Calculated properties

Calculations on brannerite-type ThTi2O6 with DFT-r2SCAN yield an incompressibility of 161 GPa.
Calculations on Sr7Cu8ZnO16 (Cm, no. 8) with r2SCAN+U yield a maximum on-site magnetic moment of 0.55 Bohr magnetons and a magnetisation μ0M of 0.00 T.
With HSE06 with spin-orbit coupling where it matters, over all directions, we obtain for MgZrN2 (I41/amd) an electron band mass of 0.28 m_e.
With DFT-r2SCAN, we obtain for CaAg10Al2 (C2/m, no. 12) an incompressibility of 91 GPa.
With DFT-r2SCAN, we obtain for Hf3Ge (Pm-3m, no. 221) a net spin moment of 0.00 μB/atom.
Calculations on Ga3AsTeSe2 (Cm) with r2SCAN+rVV10 yield a shallow-donor binding energy in the hydrogenic effective-mass approximation of 10.9 meV, a donor Bohr radius of 54.4 angstrom and a static relative permittivity εr screening a point charge of 12.1.
Calculations on the (110) antiperovskite Mn3InN surface (Pm-3m, no. 221) with DFT-r2SCAN yield an electron work function of 3.88 eV.
Calculations on BaZnAl (Cmcm, no. 63) with optB86b-vdW yield a ΔHf of -0.23 eV per atom.
Calculations on LaBi3Te6 (R3m, no. 160) with r2SCAN+rVV10 yield an incompressibility of 29 GPa.
Calculations on K2MgTe2 (Ibam, no. 72) (no spin) with DFT-r2SCAN yield a ΔHf of -1.25 eV per atom.
Calculations on the (101) Bi16O25 surface (I-42m, no. 121) with DFT-r2SCAN yield a surface formation energy of 0.26 J/m^2.
When CuBS2 (I-42d) is measured, the optical gap is 3.61 eV (at an unstated temperature, by diffuse reflectance, on a powder). Calculations on chalcopyrite CuBS2 (start: HSE06) with GW (G₀W₀@HSE06) yield a calculated band gap of 2.90 eV.
With DFT-r2SCAN, we obtain for the (10-2) Zr9C4O2 surface (C2/m, no. 12) a surface formation energy of 1.90 J/m^2.
With DFT-r2SCAN, we obtain for the (10-10) LiNiBi2 surface (P-3m1, no. 164) (no spin) an electron work function of 4.12 eV.
Calculations on SrZnO2 (Pnma) with DFT-r2SCAN yield a volumetric mass density of 5.58 g/cm³, a decomposition energy ΔEd (compound minus competing phases) of -13 meV per atom and an E_coh per atom of 4.54 eV per atom.
With DFT-r2SCAN, we obtain for Ti5CoSb2 (I4/mcm, no. 140) a net spin moment of 0.34 μB/atom.
With an estimate of Ce³⁺'s light (r2SCAN+U ΔSCF and a learned potential's force constants), we obtain for Sr3Al3N5 (P-1, no. 2) an estimated Stokes shift for trivalent cerium of 0.34 eV and a predicted full width at half maximum of each of the two Ce³⁺ emission sub-bands at 300 K of 237 meV.
Calculations on HgZn2Se3 (Cc, no. 9) with DFT-r2SCAN yield a modulus of elasticity in shear of 23 GPa and a tensile modulus of 62 GPa.
Calculations on a neutral Si vacancy (V_Si) in Ag2BeSiTe4 (I-4, no. 82) with r2SCAN+rVV10 yield a vacancy-induced Δμ_tot of 0.00 Bohr magnetons.
Calculations on Cu2Si (Fm-3m) with DFT-r2SCAN yield an incompressibility of 130 GPa.
Calculations on Co4GeO8 (F-43m, no. 216) with DFT-r2SCAN yield a ΔHf of -1.37 eV per atom.
Calculations on HgZn2O3 (Fdd2, no. 43) with DFT-r2SCAN yield a modulus of elasticity in shear of 24 GPa and a tensile modulus of 69 GPa.
Calculations on Zr2TiN (Immm) with DFT-r2SCAN yield a specific surface energy of the easiest face in its most favourable termination of 1.87 J/m^2 and a work function of the most stable termination of the lowest-energy surface of 3.21 eV.
With DFT-r2SCAN, we obtain for LaHf2F11 (Ibam) a ΔHf of -4.19 eV per atom.
Calculations on a dilute H solute in W2N3 (Cm) with DFT-r2SCAN yield a heat of solution of hydrogen on the nitrogen sublattice of 1.62 eV, a heat of solution of hydrogen on the nitrogen sublattice at the solubility limit of 2.04 eV and a volume change per H atom substituting for N of 0.3 Å3.
Calculations on Mg2MnWO6 (P-1, no. 2) with DFT-HSE06 yield a calculated band gap of 3.01 eV.
Calculations on K3ScSb2 (Ibam, no. 72) with r2SCAN+rVV10 yield a net spin moment of 0.00 μB/atom.
Calculations on CaCN2 (R-3m) with r2SCAN+rVV10 yield a modulus of elasticity in shear of 16 GPa and a tensile modulus of 45 GPa.
With DFT-r2SCAN, we obtain for the (11-1) HgS2O7 surface (P2_1/c, no. 14) a surface formation energy of 0.28 J/m^2.
With DFT-r2SCAN, we obtain for Sr7Os4O19 (C2/m, no. 12) a modulus of elasticity in shear of 54 GPa and a tensile modulus of 139 GPa.
Calculations on a neutral Ga vacancy (V_Ga) in Sc2GaTe (P6_3/mmc, no. 194) (Ga-rich) with DFT-r2SCAN yield an energy of formation of 1.78 eV.
Calculations on a neutral Te vacancy in BiSb3Te6 (R3m) with r2SCAN+rVV10 yield a vacancy-induced Δμ_tot of 0.00 Bohr magnetons.